formula; symmetry; system; method; result; experiment
ordered Hg0.5Zn0.5Te; R3m; In_Hg (site 2 of 2), 25% In; PBEsol; "a-axis lattice constant 4.452 Å; lattice constant c 44.56 Å; average distance from the dopant site to its 4 nearest neighbors 2.903 Å; change in average atomic volume 2.036 %"; -
ordered Mg0.5Zn0.5O; P3m1; -; PBE; "a-axis lattice constant 3.298 Å; lattice constant c 15.64 Å"; -
FeB-type TiSi; Pnma; Ta_Ti, 25% Ta; PBE; "a-axis lattice constant 6.511 Å; b-axis length 3.672 Å; lattice constant c 5.017 Å; average distance from the dopant site to its 7 nearest neighbors 2.652 Å; change in average atomic volume 0.570 %"; -
ordered Sc0.6In0.2Al0.2N; R3m; O_N (site 5 of 5), 6.67% O; PBEsol; "a-axis lattice constant 3.133 Å; lattice constant c 38.46 Å; average distance from the dopant site to its 6 nearest neighbors 2.281 Å; change in average atomic volume -0.065 %"; -
ordered Ge0.25Si0.75O2; P2/m; Al_Ge, 1 in 4; PBE; "a-axis lattice constant 4.287 Å; b-axis length 2.742 Å; lattice constant c 8.601 Å; average distance from the dopant site to its 6 nearest neighbors 1.885 Å; change in average atomic volume -0.310 %"; -
Cu2O; Pn-3m; -; r²SCAN; a-axis lattice constant 4.246 Å; a = 4.28 Å (cuprite)
AlSc2N3; Immm; C_N (site 2 of 2), 6.67% C; PBE; "a-axis lattice constant 3.095 Å; b-axis length 4.471 Å; lattice constant c 9.266 Å; average distance from the dopant site to its 6 nearest neighbors 2.200 Å; change in average atomic volume 0.780 %"; -
Ge2Si2C; R3m; Ga_Si (site 1 of 4), 25% Ga; PBEsol; "a-axis lattice constant 3.553 Å; lattice constant c 46.55 Å; average distance from the dopant atom to the nearest neighboring atom 1.991 Å; change in average atomic volume 0.206 %"; -
Pd6Au3In2Bi; Fmmm; Cd_Au (next to 4 Bi and 8 Pd), 1 in 6; PBEsol; "a-axis lattice constant 6.059 Å; b-axis length 6.064 Å; lattice constant c 22.12 Å; average distance from the dopant site to its 12 nearest neighbors 2.939 Å; change in average atomic volume 0.745 %"; -
LiSrSb; Pnma; -; r²SCAN; "a-axis lattice constant 8.071 Å; b-axis length 4.830 Å; lattice constant c 8.499 Å"; a = 8.044, b = 4.816, c = 8.455 Å (diffraction, on the paper's own axes)
ordered Cd0.4Hg0.6Se0.4Te0.6; Cm; -; r²SCAN; "a-axis lattice constant 15.04 Å; b-axis length 4.531 Å; lattice constant c 11.09 Å"; -
CaCdF4; Pmmn; Sb_Ca, 1 in 4; PBE; "a-axis lattice constant 3.885 Å; b-axis length 5.554 Å; lattice constant c 7.973 Å; average distance from the dopant site to its 8 nearest neighbors 2.349 Å; change in average atomic volume 3.718 %"; -
ZnInAlO4; Imma; -; PBEsol; "a-axis lattice constant 5.906 Å; b-axis length 6.110 Å; lattice constant c 8.574 Å; theoretical density 5.822 g cm⁻³; ⟨dNN⟩ 1.972 Å; average distance from In to its 6 nearest neighbors 2.136 Å"; -
Ta3Pb; Pm-3n; -; PBEsol; a-axis lattice constant 5.310 Å; -
GeSiN2O; P21; -; PBEsol; "a-axis lattice constant 5.370 Å; b-axis length 4.987 Å; lattice constant c 5.387 Å; theoretical density 3.729 g cm⁻³; ⟨dNN⟩ 1.698 Å; angle between the a and c axes of the conventional cell 116.7 deg"; -
ordered ScGa0.5Al0.5O3; R3; -; PBE; "a-axis lattice constant 5.163 Å; lattice constant c 13.67 Å"; -